Compound; Space group; System; Theory; Remark; Result; lab value
In2Ga2STeSe2; Pm, #6; -; PET-MAD-S 1.6+D3(BJ) (machine-learned potential); -; formation enthalpy -0.61 eV atom⁻¹; -
InGa5As6; R3, #146; -; DFT-PBEsol; -; Debye temperature from elastic constants 309.8 K; -
ordered Cu3Al0.5Ga0.5; P-6m2, #187; -; DFT-r2SCAN; -; formation enthalpy -0.15 eV atom⁻¹; -
zinc-blende beryllium selenide; F-43m, #216; (111)-plane biaxial strain: +2.4%, cell clamped out of plane; DFT-PBEsol; without LO-TO splitting; maximum zone-center phonon frequency (no LO-TO splitting) 492 cm^-1; BeSe (F-43m): highest zone-centre phonon = 501 cm⁻¹ (film, Raman scattering)
SrCu3Ag2; P6/mmm; -; DFT-PBEsol; -; "out-of-plane (c-axis) ρλ product 7.922 10⁻¹⁶ Ω m²; isotropic Poisson ratio (VRH) 0.326; longitudinal sound speed in the polycrystalline material 4.147 km s⁻¹; transverse elastic wave velocity in the polycrystal 2.105 km s⁻¹; Debye temperature from elastic constants 270.2 K"; -
kesterite silver zinc tin sulfide; -; -; SevenNet-l3i5 (machine-learned potential); -; highest zone-center phonon frequency of the computed cell 314.3 cm^-1; -
LiGaSe2; P-4m2; -; DFT-PBEsol; doubtful; "average electronic part of the relative permittivity 6.165; long-wavelength refractive index n_∞ averaged over polarisation directions 2.483"; -
SrAgPt2Sn; I-4m2, #119; -; DFT-HSE06; -; computed band gap 0.00 eV; -